DFT results

Task: estimate the r²SCAN+U result for HoCdMnScO6 (space group P-1) (remark: 4f moments left out; the magnetic order is undecided).
Answer: maximum on-site magnetic moment 2.61 μ_B, μ_0M_s 0.16 T and energy of the lowest non-ferromagnetic order relative to the ferromagnetic state -3 meV per magnetic atom

Q: What does r²SCAN+U give for hexagonal Cu5FeGa2Rh4O13 (space group P-6m2) (remark: the magnetic order is undecided)?
A: The maximum on-site magnetic moment is 3.58 μ_B and the μ_0M_s is 0.00 T.

Q: What does r²SCAN+rVV10 give for tetragonal Ba2Mn2Zn2As2Te3 (space group I-4m2)?
A: The maximum on-site magnetic moment is 3.96 μ_B, the μ_0M_s is 0.00 T and the energy of the lowest non-ferromagnetic order relative to the ferromagnetic state is -432 meV per magnetic atom.

Task: estimate the r²SCAN+U result for monoclinic BaNi2Cl6 (space group P2_1/m).
Answer: maximum on-site magnetic moment 1.69 μ_B, μ_0M_s 0.00 T and energy of the lowest non-ferromagnetic order relative to the ferromagnetic state -24 meV per magnetic atom

Q: What does DFT (r2SCAN) give for orthorhombic HfFe4Si2 (space group Pnnm) (remark: the magnetic order is undecided)?
A: The maximum on-site magnetic moment is 2.34 μ_B, the μ_0M_s is 0.00 T, the modulus of the electron spin polarization P(E_F) is 0.00 % and the energy of the lowest non-ferromagnetic order relative to the ferromagnetic state is -2 meV per magnetic atom.

Q: What does r²SCAN+rVV10 give for monoclinic Co3In2P4 (space group Pm) (remark: the magnetic order is undecided)?
A: The maximum on-site magnetic moment is 0.33 μ_B, the μ_0M_s is 0.03 T, the modulus of the electron spin polarization P(E_F) is 18 % and the energy of the lowest non-ferromagnetic order relative to the ferromagnetic state is 0.0 meV per magnetic atom.

Task: estimate the DFT (r2SCAN) result for Gd2NbO5 (space group C2/m).
Answer: maximum on-site magnetic moment 6.87 μ_B, μ_0M_s 0.00 T and energy of the lowest non-ferromagnetic order relative to the ferromagnetic state -3 meV per magnetic atom

Task: estimate the DFT (r2SCAN) result for orthorhombic Ti4Mn5NiSi2 (space group Amm2).
Answer: maximum on-site magnetic moment 2.83 μ_B, μ_0M_s 0.34 T, modulus of the electron spin polarization P(E_F) 15 % and energy of the lowest non-ferromagnetic order relative to the ferromagnetic state -28 meV per magnetic atom

Task: estimate the DFT (r2SCAN) result for orthorhombic NiAlS2 (space group I2_12_12_1).
Answer: maximum on-site magnetic moment 0.91 μ_B, μ_0M_s 0.16 T and energy of the lowest non-ferromagnetic order relative to the ferromagnetic state 5 meV per magnetic atom

Q: What does hybrid DFT (HSE06) give for tetragonal NbV7O8 (space group I-42m)?
A: The maximum on-site magnetic moment is 2.14 μ_B and the μ_0M_s is 0.00 T.

Q: What does DFT (r2SCAN) give for orthorhombic YCoGe (space group Pnma)?
A: The maximum on-site magnetic moment is 1.35 μ_B, the μ_0M_s is 0.00 T, the modulus of the electron spin polarization P(E_F) is 0.00 % and the energy of the lowest non-ferromagnetic order relative to the ferromagnetic state is -66 meV per magnetic atom.

Task: estimate the DFT (r2SCAN) result for orthorhombic LaNiMn2N3 (space group Immm) (remark: the magnetic order is undecided).
Answer: maximum on-site magnetic moment 2.89 μ_B, μ_0M_s 0.00 T, modulus of the electron spin polarization P(E_F) 0.00 % and energy of the lowest non-ferromagnetic order relative to the ferromagnetic state -115 meV per magnetic atom

Q: What does r²SCAN+U give for triclinic CoPd2ZrO6 (space group P1)?
A: The maximum on-site magnetic moment is 2.59 μ_B, the μ_0M_s is 0.00 T and the energy of the lowest non-ferromagnetic order relative to the ferromagnetic state is -10 meV per magnetic atom.

Q: What does r²SCAN+U give for triclinic Ni2ScNbO6 (space group P-1)?
A: The maximum on-site magnetic moment is 1.67 μ_B, the μ_0M_s is 0.00 T and the energy of the lowest non-ferromagnetic order relative to the ferromagnetic state is -85 meV per magnetic atom.

Task: estimate the r²SCANh result for rhombohedral MgScHfTiO6 (space group R3).
Answer: maximum on-site magnetic moment 0.64 μ_B, μ_0M_s 0.00 T and energy of the lowest non-ferromagnetic order relative to the ferromagnetic state -2 meV per magnetic atom

Task: estimate the r²SCAN+U result for alpha-NaVO2 (remark: the magnetic order is undecided).
Answer: maximum on-site magnetic moment 1.52 μ_B and μ_0M_s 0.00 T
When NaVO2 (C2/m) is measured, the ordered moment is 0.98 μB (powder, for V).